r²SCAN predicts that WPd3 (space group I4/mmm) has a resistivity from phonons at 300 K (in the basal plane) of 13.22 μΩ cm, a resistivity from phonons at 300 K (along c) of 46.23 μΩ cm, an electron-phonon coupling constant λ of 0.352 and an electrons' mean free path at 300 K of 6.771 nm.
PET-OMat-S (machine-learned potential) predicts that In6AlP7 (space group No. 160) has a shear modulus (Hill average) of 32.43 GPa, a Young's modulus (Hill average) of 82.64 GPa, an elastic constant C11 of 110.1 GPa, an elastic constant C12 of 39.13 GPa, an elastic constant C13 of 32.10 GPa and an elastic constant C33 of 121.8 GPa.
HISS predicts that VSn2S5Se (space group No. 156) has a largest spin moment on one atom of 1.878 μB.
LDA (VWN) predicts that ZnLaNi2As2 (space group No. 164) has a calculated band gap of 0.00 eV.
MACE-MPA-0 (machine-learned potential) predicts that RhGeO4 (space group No. 65) (+2% [010] uniaxial strain, lateral dimensions fixed) (remark: without LO-TO splitting) has a top optical phonon of 645 cm-1.
r²SCAN predicts that BaAu2Sn2 (space group I4/mmm) has a lowest optical phonon at the zone centre (negative if imaginary) of 41.14 cm⁻¹.
HSE12 gives MgLuAu2Zn2 (space group No. 164) (same cell size and shape as MgLaAu2Zn2) a calculated band gap of 0.00 eV.
HSE predicts that KRbAuBr3F (space group No. 6) has an elastic Debye temperature of 123.5 K.
In experiments on unstrained CdO (rocksalt, Fm-3m), the highest zone-centre phonon is 262 cm⁻¹ (infrared measurements). PET-OMat-S+D3(BJ) (machine-learned potential) predicts that cadmium oxide (space group No. 160) (+2% uniaxial deformation along [0001]) (remark: without LO-TO splitting) has a top optical phonon of 449 cm-1.
LDA+U gives In2MnZnF6 (space group No. 225) ((110) plane strained biaxially by +2%) a largest spin moment on one atom of 4.543 μB, an energy relative to the unstrained cell of 3.652 meV/atom and a mean in-plane stress, positive in tension of 2.102 GPa.
r²SCAN predicts that TiNbGeC (space group No. 186) has a density of 6.791 g/cm³, a mean distance to the nearest neighbour of 2.292 Å, a lattice constant a of 3.122 Å, a lattice constant c of 13.06 Å and a mean distance from the Ge site to its 12 nearest neighbours of 2.935 Å.
HSE12 predicts that In5As2Sb3 (space group No. 166) has a volume of 25.8 Å³/atom.